We ran Boltzmann equation in r2SCAN on ordered Mg₀.₅Cd₀.₅O in R3̄m, #166 and found that its relative coherence contribution to the lattice thermal conductivity at 300 K (r2SCAN) is 3.80 %, its κph anisotropy ratio (max/min, 300 K, r2SCAN-BTE) is 1.12, its worst-direction phonon thermal conductivity kph at 300 K (Boltzmann transport, r2SCAN) is 8.11 W/(m·K), its mean fractional phonon linewidth ⟨Γ/ω⟩ at T = 300 K from r²SCAN is 2.5 % and its direction-averaged lattice contribution to the thermal conductivity at 300 K from Boltzmann transport theory at the r2SCAN level is 8.74 W/(m·K).
When Mg₆N₃I₂Br in P3̄m1, #164 is calculated with r2SCAN, the bulk elastic modulus is 75 GPa.
We ran phonons at Γ and the response to a field (r2SCAN) on CaYO(BO3) in Pnma and found that its static dielectric constant εs (AMSET input) is 10.1 and its effective polar phonon frequency in energy units is 63 meV.
We ran Meep, on r2SCAN on Sr2Pd4Sn3 in Cmce and found that its wire-grid PER at 365 nm is 16.9 dB and its TM transmittance of the wire-grid polarizer at 365 nm is 62 %.
When MgHg₂CdS₄ in I4̄2m, #121 is calculated with G0W0 with spin-orbit coupling, the computed VBM–CBM gap is 1.88 eV.
We ran r2SCAN+U on Ni5(SO3)4Br2 in P-1 and found that its maximum atomic magnetic moment μ_max is 1.70 μ_B, its magnetisation μ0M is 0.00 T and its magnetic energy difference ΔE = E_other − EFM (lowest-energy other order) is -10 meV per magnetic atom.
We ran r2SCAN+rVV10 on Ba₂ZnAs₂ in Ibam, #72 and found that its formation enthalpy is -1.17 eV/atom.
When InSnO₂ in R3̄m, #166 is calculated with r2SCAN, the magnetic moment is 0.00 μ_B/atom.
We ran r2SCAN+rVV10 on rock-salt LuBi and found that its computed VBM–CBM gap is 0.00 eV. Experimentally, it has a band gap of 0 eV (metallic, no gap).
When CaV4O10 in Pmm2 is calculated with r2SCAN+U, the modulus of rigidity (G) is 36 GPa and the elastic modulus is 90 GPa.
When Pb₆Se₅ in C2/m, #12 is calculated with G0W0@HSE06 with spin-orbit coupling, the signed inversion gap at the G0W0 level (negative when bands are inverted) is -0.42 eV and the class margin from G₀W₀ quasiparticle energies is 0.00 eV.
When LaCuS₂ in P2₁/c, #14 is calculated with Boltzmann equation in r2SCAN, the mean phonon Γ/ω at 300 K (r2SCAN BTE) is 8.91 %.
We ran HSE06 on tetragonal SrMoO₄ and found that its computed direct gap Eg^dir is 5.23 eV.
When Bi₆CoO₁₂ in P1̄, #2 is calculated with r2SCAN (remark: without scattering by spins), the lattice thermal conductivity along the a axis at 300 K from the Boltzmann transport equation with r2SCAN is 1.12 W/(m·K), the κ_lat,b (300 K, BTE, r2SCAN) is 0.88 W/(m·K), the c-axis lattice thermal conductivity at 300 K from the Boltzmann transport equation with r2SCAN is 0.86 W/(m·K), the isotropic average of the lattice thermal conductivity tensor at 300 K without isotopic disorder (phonon Boltzmann equation, r2SCAN meta-GGA) is 0.96 W/(m·K) and the lattice thermal conductivity along the most conductive direction at 300 K (BTE, r2SCAN) is 1.14 W/(m·K).
When TlWSbO₆ in Ima2, #46 is calculated with r2SCAN+rVV10, the magnetic moment is 0.00 μ_B/atom.
We ran r2SCAN+U on double perovskite La₂MnTiO₆ and found that its V/N is 12.8 Å³ per atom.
We ran r2SCAN+U on MgFe₃Cr₈O₁₆ in P4̄m2, #115 (remark: the magnetic order is undecided) and found that its maximum atomic magnetic moment μ_max is 3.32 μ_B and its magnetisation μ0M is 0.00 T.
We ran r2SCAN+U+rVV10 on RbCuO in I4/mmm, #139 and found that its bulk elastic modulus is 33 GPa.
When orthorhombic antiperovskite Ca₃GeO in Pnma, #62 is calculated with Boltzmann equation in r2SCAN, the proportion of κL due to wave-like phonon tunnelling at 300 K (Boltzmann equation, r2SCAN) is 15.27 %, the κph anisotropy ratio (max/min, 300 K, r2SCAN-BTE) is 1.12, the worst-direction phonon thermal conductivity kph at 300 K (Boltzmann transport, r2SCAN) is 2.66 W/(m·K), the mean phonon Γ/ω at 300 K (r2SCAN BTE) is 2.34 % and the mean phonon thermal conductivity at 300 K calculated with the r2SCAN functional is 2.85 W/(m·K).
When LiScW2O8 in C2/c (carriers: electrons) is calculated with HSE06, the minimum direct CB1–CB2 splitting near the CBM (HSE06, up to 5 eV) is 0.13 eV.
We ran r2SCAN on In8BiAs7 in F-43m and found that its bulk elastic modulus is 53 GPa.
When ZnGaPS in Pmn2₁, #31 (temperature: 300) is calculated with r2SCAN, the c-axis lattice thermal conductivity at 300 K from the Boltzmann transport equation with r2SCAN is 31.52 W/(m·K) and the relative increase in r²SCAN κ_lat at T = 300 K on removing phonon-isotope scattering is 3.86 %.
We ran r2SCAN on the (014) surface plane of ordered TiGe₀.₇₅Si₀.₂₅ in P2₁/m, #11 and found that its γ_surf is 1.23 J/m2.
When SrZnSbF in P4/nmm is calculated with r2SCAN+rVV10, the formation enthalpy is -2.00 eV/atom.
We ran r2SCAN+rVV10 on chalcopyrite AgInTe₂ and found that its lattice thermal conductivity along the a axis at 300 K from the Boltzmann transport equation with r2SCAN is 1.50 W/(m·K), its κ_lat,b (300 K, BTE, r2SCAN) is 1.50 W/(m·K), its c-axis lattice thermal conductivity at 300 K from the Boltzmann transport equation with r2SCAN is 1.67 W/(m·K), its phonon mean-free-path at a normalised accumulated thermal conductivity of 0.5 at 300 K (Peierls–Boltzmann equation, r²SCAN) is 94.6 nm, its isotropic average of the lattice thermal conductivity tensor at 300 K without isotopic disorder (phonon Boltzmann equation, r2SCAN meta-GGA) is 1.56 W/(m·K) and its τ_4ph⁻¹/τ_tot⁻¹ for heat-carrying modes (r2SCAN-BTE, T = 300 K) is 35.4 %. In the lab, it shows a thermal conductivity of 1.55 W/(m K) (chalcopyrite).
When the (010) surface plane of CaB₂C₆ in Fmm2, #42 is calculated with r2SCAN, the workfunction is 2.46 eV.
We ran the Boltzmann equation for a metal (r2SCAN, scaled by Ziman's formula, with PBEsol's spin-orbit correction) on LuPtAl in Pnma, #62 and found that its ρph(77 K) from Ziman's formula (r2SCAN, with any SOC correction) is 5.79 μΩ-cm.
When the (112̄1) surface plane of RbAg₃Al₂ in P6/mmm, #191 is calculated with r2SCAN (remark: perhaps lowered by a distortion), the γ_surf is 0.51 J/m2.
We ran r2SCAN+rVV10 on Mg2CdZnS4 in Pmn21 and found that its bulk elastic modulus is 66 GPa.
When Hf₃InN in Cmcm, #63 is calculated with r2SCAN, the bulk elastic modulus is 149 GPa.
When ordered CdSe₀.₅S₀.₅ in P3m1, #156 is calculated with AMSET without the carriers' screening of phonons (r2SCAN's bands fitted to HSE06's, with spin-orbit coupling), the μn at 600 K from AMSET is 108 cm2/V·s, the maximum n-type power factor at 600 K (AMSET) is 3.5 μW/(cm K²), the AMSET-predicted Seebeck coefficient α at 600 K for 10¹⁹ cm⁻³ electron doping is -160 μV K⁻¹, the peak n-type ZT at 600 K with an assumed lattice thermal conductivity is 0.18, the μe (AMSET, 600 K, second-best axis) is 105 cm2/V·s and the intrinsic electron–polar-phonon scattering rate at 600 K is 98.1 per ps.
We ran PBEsol on AgBr₂ in C2/m, #12 and found that its line resistivity at 8 nm linewidth and 300 K (square cross-section) is 104.4 μΩ-cm.